Calculated properties

* Ta4CN3 [Pmm2]: r2SCAN density of states within about 0.2 eV of the Fermi level 0.404 states/eV per atom
* hcp Co, under uniaxial strain of +2% in the [1-100] direction, other dimensions fixed: PBEsol density of states within about 0.2 eV of the Fermi level 0.854 states/eV per atom, spin polarisation near the Fermi level -62.32 %, largest spin moment on one atom 1.647 μB, energy relative to the unstrained cell 5.067 meV/atom, uniaxial stress, positive in tension 7.643 GPa [experiment: unstrained Co (P63/mmc): ordered moment 1.71 μB (powder, for Co)]
* Au2IrCd3 [P4/mmm, #123]: rMS-RPBEl (remark: doubtful: it relaxed to a cell whose proportions differ from the given one's by over 8%) density of states within about 0.2 eV of the Fermi level 0.423 states/eV per atom
* GaRh7 [Fm-3m, #225], +1.6% [001] uniaxial strain: HSE06 density of states within about 0.2 eV of the Fermi level 0.808 states/eV per atom, energy relative to the unstrained cell 2.680 meV/atom, uniaxial stress, positive in tension 4.033 GPa
* Zr4CN [Cmmm, #65], +2% (010) biaxial strain: HSE06 density of states within about 0.2 eV of the Fermi level 0.431 states/eV per atom, energy relative to the unstrained cell 15.70 meV/atom, mean in-plane stress, positive in tension 7.306 GPa
* Sr2PtAu [P4/mmm]: WC density of states within about 0.2 eV of the Fermi level 0.461 states/eV per atom, mean Fermi velocity 6.148 10⁵ m/s
* Ga2AgMg6 [P-62m, #189]: HSE06 density of states within about 0.2 eV of the Fermi level 0.297 states/eV per atom
* PdY [Cmcm, #63], -2.4% [010] uniaxial strain: TPSS density of states within about 0.2 eV of the Fermi level 0.664 states/eV per atom, mean Fermi velocity 4.773 10⁵ m/s